Simulation summary

ordered Ta1.75Nb0.25W (Immm), (101) face | r²SCAN+rVV10 | surface energy per unit area 3.4 J m⁻²
Cu2CdGeSe3S (Cm) | r²SCAN+rVV10 | cell volume per atom 22 Å³/atom
Lu12Sb3PO28 (C2/m), (201) face | DFT-r2SCAN | surface energy per unit area 1.1 J m⁻²
Ag24S8BrF7 (R3), (3-1-21) face | DFT-r2SCAN (remark: perhaps lowered by a distortion) | surface energy per unit area 0.3 J m⁻²
BaRh2P2 (I4/mmm), (103) face | RPBE | RPBE Ead(CO) -1.11 eV
HfCuGe (I4/mmm), (112) surface | DFT-r2SCAN | work function φ 4.5 eV
Sc5Sb4Se (R-3m) | DFT-r2SCAN | enthalpy of formation -1.3 eV atom⁻¹
Ca3AlAs3 (Pnma), (100) face | DFT-r2SCAN (remark: on (100), C next to Ca, H to As and Ca) | r2SCAN dissociative adsorption energy of CH4 (adjacent fragments) 1.32 eV
YSc3Ni4 (P21/m) | DFT-r2SCAN | root-mean-square band velocity at EF 2.99 10⁵ m/s | plasma frequency for light polarized along a 3.45 eV | plasma frequency along the b axis 3.42 eV | c-axis plasma frequency 2.20 eV
InSbTe3 (P21/m) | r²SCAN+rVV10 | magnetic moment per atom 0.0 μ_B/atom
LiAsSe2 (Cc) | DFT-HSE06 | computed minimum vertical gap between the valence and conduction bands 1.35 eV | computed Eg (with SOC) 1.22 eV; vs observed: band gap = 1.11 eV (powder)
MgZr8 (Cmcm), (001) surface | DFT-r2SCAN | surface energy per unit area 1.6 J m⁻²
CuHgTe2 (I-42d), (116) surface | DFT-r2SCAN | surface energy per unit area 0.3 J m⁻²
Na2ZnTe2 (Ibam) | DFT-HSE06 | computed E_gap 2.5 eV
K2SmF5 (Pnma) | GW (G₀W₀@r²SCAN) (remark: 4f levels left out) | computed E_gap 11.3 eV
YHfN2 (R-3m), isolated Au impurity | DFT-PBEsol | solution enthalpy ΔH_sol of gold 2.94 eV | solution energy of Au at the solubility limit 3.00 eV | lattice volume change per dissolved gold atom 1.7 Å³